LDA gives MnCuAl2 (P4/mmm) (remark: without LO-TO splitting) a maximum zone-center phonon frequency (no LO-TO splitting) of 381 cm-1. PBEsol predicts that A15 GaV3 ((001) plane strained biaxially by +3%) (remark: without LO-TO splitting) has a maximum zone-center phonon frequency (no LO-TO splitting) of 271 cm-1. PET-OMAD-S (machine-learned potential) predicts that SrZnO2 (R-3m) (at 6 GPa) (remark: without LO-TO splitting) has a maximum zone-center phonon frequency (no LO-TO splitting) of 798 cm-1. HSEsol gives wurtzite CdSe ((10-10) plane strained biaxially by -2%) (remark: without LO-TO splitting) a maximum zone-center phonon frequency (no LO-TO splitting) of 198 cm-1. AM05 predicts that cubic CaF2 (applied [110]–[001] shear of +1.12%) (remark: without LO-TO splitting) has a maximum zone-center phonon frequency (no LO-TO splitting) of 318 cm-1. In the lab, unstrained CaF2 (fluorite, Fm-3m) shows a highest zone-centre phonon of 323 cm⁻¹ (single crystal, 300 K, Raman spectroscopy). HSE06 predicts that CsCl-type FeCo ((111) plane strained biaxially by -2%) (remark: without LO-TO splitting) has a maximum zone-center phonon frequency (no LO-TO splitting) of 301 cm-1. r2SCAN gives Cd4Mg3S5Se2 (R3m, #160) (remark: without LO-TO splitting) a maximum zone-center phonon frequency (no LO-TO splitting) of 382 cm-1. HSE06 predicts that KCd4Sb3 (P4/mmm) (remark: without LO-TO splitting) has a maximum zone-center phonon frequency (no LO-TO splitting) of 151 cm-1.